Calculations on CuF₂ (Pna2₁) with r²SCAN yield a largest atomic magnetic moment of 0.74 μB, a μ_0M_s of 0.00 T and a magnetic energy difference ΔE = E_other − E_FM (lowest-energy other order) of -25 meV per magnetic atom. Experimentally, CuF2 (P21/c) has an ordered moment of 0.75 μB (for Cu, at 1.9 K, by neutron diffraction, on a powder).